With DFT-r2SCAN, we obtain for Fe$_3$Co$_3$Si$_2$ (space group R3m) a maximum local moment m$_{max}$ of 2.96 μB, a magnetic polarization J of 1.48 T, a modulus of the electron spin polarization P(E$_F$) of 100 % and an energy of the lowest non-ferromagnetic order relative to the ferromagnetic state of 87 meV per magnetic atom. Experimentally, Fe1.5Co1.5Si (alloy, Fm-3m) has a saturation moment per atom of 1.405 μB (1.8 K, SQUID magnetometry).